Computed values

When Mg4ZnS3Se2 (R3m, #160) (biaxially strained by -0.5% in the (0001) plane) is calculated with GGA-PBEsol, the average volume per atom is 23 Å³ per atom.
When AgAlS2 (C2/c, #15) is calculated with LDA, the average volume per atom is 19 Å³ per atom. Experiment gives AgAlS2 (P3m1) a volume of 18.14 Å³/atom (diffraction).
We ran PET-MAD-S 1.6 (machine-learned potential) on InGa2NSb2 (Cm, #8) and found that its average volume per atom is 23 Å³ per atom.
We ran PET-OMat-S (machine-learned potential) on Na2ZnSnSe4 (I-42m, #121) and found that its average volume per atom is 30 Å³ per atom.
When WNbSi4 (P4/nmm, #129) is calculated with LDA, the average volume per atom is 14 Å³ per atom.
When Ag2InAlS2Se2 (P1) is calculated with HISS, the average volume per atom is 24 Å³ per atom.
We ran r2SCAN-L on SrCaO2 (P4/mmm, #123) (at 4 GPa) and found that its average volume per atom is 15 Å³ per atom.
We ran r2SCAN+SOC on In2Al2N3As (Pm) (-2% biaxial strain in the (001) plane) and found that its average volume per atom is 15 Å³ per atom.
When HfZrV2Ge2 (P4mm, #99) is calculated with HSE12, the average volume per atom is 16 Å³ per atom.
We ran r2SCAN+D4 on AgZn2GaSe4 (I-42m, #121) and found that its average volume per atom is 23 Å³ per atom.
We ran r²SCAN on Ca2LaNbO6 (R3, #146) and found that its average volume per atom is 14 Å³ per atom.
When NbSnS2Se2 (P-3m1, #164) is calculated with HSE06+D3(BJ), the average volume per atom is 21 Å³ per atom.
When NaLaIn2Cl6 (R3, #146) is calculated with r²SCAN, the average volume per atom is 32 Å³ per atom.
We ran r²SCAN on SrAcInO4 (I4mm, #107) and found that its average volume per atom is 16 Å³ per atom.
When Mg3RhCu2 (P4/mmm, #123) is calculated with optB88-vdW, the average volume per atom is 15 Å³ per atom.
We ran r2SCAN+D3(BJ) on AuGaTe2 (P1, #1) and found that its average volume per atom is 29 Å³ per atom.